LDA predicts that CaIn2S3O (Cm) has a volume of 20.1 Å³ per atom.

TASK predicts that ordered Ba0.25Sr0.75C2 (C2) (remark: doubtful) has a hole mass (harmonic mean over directions) of 4.390 m_e.

r2SCAN+rVV10 gives SnHgSe2 (P63mc) a lowest optical phonon at the zone centre (negative if imaginary) of 11.75 cm⁻¹.

WC predicts that ZnGa3 (I4/mmm) has a density of states within about 0.2 eV of the Fermi level of 0.367 states/eV per atom and a mean Fermi velocity of 14.63 10⁵ m/s.

PBEsol gives the La-Cu compound La3Cu (P4/mmm) a resistivity times mean free path, ρλ (in the basal plane) of 9.914 10⁻¹⁶ Ω m² and a resistivity times mean free path, ρλ (along c) of 14.35 10⁻¹⁶ Ω m².

PBEsol gives KAgAlGaS4 (I-4) a formation energy of -0.78 eV per atom.

In experiments on unstrained CdSe (P63mc), the volume is 28.05 Å³/atom (diffraction). r2SCAN predicts that NaCl-type cadmium(II) selenide (-1% (001) biaxial strain) has a volume of 22.8 Å³ per atom.

PBEsol predicts that magnesium mercury tungsten nitride (MgHg2WN4) (I-42m) (remark: doubtful: the gap is so narrow that the bands may be inverted) has an electron effective mass of 0.36 electron masses.

PET-OMat-S+D3(BJ) (machine-learned potential) predicts that InAl5GaP4Sb3 (Cm) has a shear modulus (Hill average) of 33.71 GPa, a Young's modulus (Hill average) of 86.21 GPa, a highest zone-centre vibration of the computed cell of 432.9 cm⁻¹, an energy of mixing from InGa6P4Sb3 and InAl6P4Sb3 in the Cm structure of 5.968 meV/atom, a Poisson's ratio (Hill average) of 0.279 and a Vickers hardness (empirical estimate) of 5.090 GPa.

r2SCAN+D3(BJ) predicts that AcHgO6I (P312) (+3% (0001) biaxial strain) (remark: without LO-TO splitting) has a highest zone-center phonon of 694 cm⁻¹.

r2SCAN predicts that ordered SrMg0.5Zn0.5 (P4/mmm) has a density of states within about 0.2 eV of the Fermi level of 0.754 states/eV per atom and a mean Fermi velocity of 4.556 10⁵ m/s.

MACE-MPA-0+D3(BJ) (machine-learned potential) gives tin tungsten molybdenum sulfide (SnWMoS6) (Cm) (+1% [010] uniaxial strain) an energy relative to the unstrained cell of 1.097 meV/atom and a uniaxial stress, positive in tension of 1.797 GPa.

mBJ gives TiSi4C5 (I-4) an electron effective mass of 1.21 electron masses.

LDA gives InAl4Sb3As2 (I-4m2) a bulk modulus of 60 GPa.

MACE-MPA-0 (machine-learned potential) gives GaAlBP3 (P3m1) (-0.75% biaxial strain in the (0001) plane) an energy relative to the unstrained cell of 1.091 meV/atom and a mean in-plane stress, positive in tension of -1.307 GPa.

PBEsol predicts that the Nb-Hf compound Nb8Hf (I4/mmm) (remark: without LO-TO splitting) has a highest zone-center phonon of 217 cm⁻¹.